Computed values

We ran hybrid DFT (HSE06) on BaTiAs₂ [P6₃/mmc] (under biaxial strain of +3.6% in the (0001) plane, other dimensions fixed) (remark: without LO-TO splitting) and found that its top optical phonon is 246 cm-1.
We ran DFT-PBEsol on PtPbF₆ [R3̄] (remark: without LO-TO splitting) and found that its top optical phonon is 580 cm-1.
We ran hybrid DFT (HSE06) on CsTaN2 [Fd-3m] (on the lattice of CsVN2) (remark: without LO-TO splitting) and found that its top optical phonon is 1494 cm-1.
We ran rVV10 on Hf₃S₂Se₃Te [P3m1] ((0001)-plane biaxial strain: -0.8%) (remark: without LO-TO splitting) and found that its top optical phonon is 292 cm-1.
When PtPdSe₄ [C2/m] ((100)-plane biaxial strain: +1.5%) is calculated with r2SCAN+D3(BJ) (remark: without LO-TO splitting), the top optical phonon is 227 cm-1.
When Al4NP3 [Amm2] (at 8 GPa) is calculated with DFT (r2SCAN) (remark: without LO-TO splitting), the top optical phonon is 620 cm-1.
When ScGaO₃ [R32] is calculated with r2SCAN+D3(BJ)-ATM (remark: without LO-TO splitting), the top optical phonon is 670 cm-1.
We ran DFT-PBEsol on full-Heusler MnCo₂Al (remark: without LO-TO splitting) and found that its top optical phonon is 359 cm-1.
When Pt₂CuAl [I4/mmm] is calculated with hybrid DFT (HSE06) (remark: without LO-TO splitting), the top optical phonon is 276 cm-1.
When In₄AlSb₅ [I4̄] is calculated with DFT-PBEsol (remark: without LO-TO splitting), the top optical phonon is 291 cm-1.
When CsBrF6 [R-3m] (+2.25% biaxial strain in the (11-20) plane) is calculated with SG4 (remark: without LO-TO splitting), the top optical phonon is 548 cm-1. When unstrained CsBrF6 (R-3) is measured, the highest zone-centre phonon is 562 cm⁻¹ (powder, Raman).
When TlInZnSiTe4 [I222] (+0.5% uniaxial strain along [100]) is calculated with hybrid DFT (HSE06) (remark: without LO-TO splitting), the top optical phonon is 357 cm-1.
When SrThBr₆ [R3̄] is calculated with hybrid DFT (HSE06) (remark: without LO-TO splitting), the top optical phonon is 188 cm-1.
When Cd4S3Te [Cm] (-1% uniaxial strain along [100]) is calculated with Stillinger-Weber (force field) (remark: without LO-TO splitting), the top optical phonon is 368 cm-1.
We ran DFT-PBEsol on AgInC4P2N2 [Cmm2] (remark: without LO-TO splitting) and found that its top optical phonon is 2227 cm-1.
When HgCd3O4 [Pmmm] is calculated with PET-OMat-S (machine-learned potential) (remark: without LO-TO splitting), the top optical phonon is 365 cm-1.
When TiNbMoCu [F4̄3m] ((001)-plane biaxial strain: -1%) is calculated with HSEsol (remark: without LO-TO splitting), the top optical phonon is 248 cm-1.
We ran BEEF-vdW on Bi₃O₄I [P4/mmm] (remark: without LO-TO splitting) and found that its top optical phonon is 460 cm-1.
When RbMgAsCl6 [P312] is calculated with DFT (r2SCAN) (remark: without LO-TO splitting), the top optical phonon is 316 cm-1.
We ran DFT (r2SCAN) on In₄GaAsSb₄ [R3m] (pressure: 4.5 GPa) (remark: without LO-TO splitting) and found that its top optical phonon is 231 cm-1.
We ran PET-MAD-S 1.6 (machine-learned potential) on CaIn₂PbCl₆ [R3] (remark: without LO-TO splitting) and found that its top optical phonon is 250 cm-1.
We ran PET-MAD-S 1.6+D3(BJ) (machine-learned potential) on AlTe (aluminium monotelluride) [P3̄m1] (remark: without LO-TO splitting) and found that its top optical phonon is 443 cm-1.
When MgLaAlPb₂ [P3m1] is calculated with PET-OMat-S (machine-learned potential) (remark: without LO-TO splitting), the top optical phonon is 209 cm-1.
When NbWIrCu [Pmm2] is calculated with PET-OMat-S (machine-learned potential) (remark: without LO-TO splitting), the top optical phonon is 235 cm-1.
We ran DFT (r2SCAN) on MgNbPt2 [P4/mmm] (remark: without LO-TO splitting) and found that its top optical phonon is 301 cm-1.
We ran DFT-PBEsol on Ba₃In₂O₅Se [P4/mmm] (remark: without LO-TO splitting) and found that its top optical phonon is 675 cm-1.
We ran DFT-PBEsol on ZrNi₂Zn₃ [P6/mmm] (remark: without LO-TO splitting) and found that its top optical phonon is 344 cm-1.
When NiAs-type niobium(II) sulfide [P6₃/mmc] is calculated with DFT (LDA) (remark: without LO-TO splitting), the top optical phonon is 408 cm-1.
We ran DFT (r2SCAN) on BeMg₃O₄ [I4̄2m] (remark: without LO-TO splitting) and found that its top optical phonon is 649 cm-1.
We ran PET-OMAD-S+D3(BJ) (machine-learned potential) on Na₃InI₂Cl₄ [P1̄] (under biaxial strain of +3% in the (001) plane, other dimensions fixed) (remark: without LO-TO splitting) and found that its top optical phonon is 228 cm-1.
We ran PET-OMat-S (machine-learned potential) on Sn₃Ge₂Si₃ [P3m1] (pressure: 1.5 GPa) (remark: without LO-TO splitting) and found that its top optical phonon is 366 cm-1.
We ran hybrid DFT (HSE06) on Sn₆SiO₈ [F4̄3m] (pressure: 10 GPa) (remark: without LO-TO splitting) and found that its top optical phonon is 942 cm-1.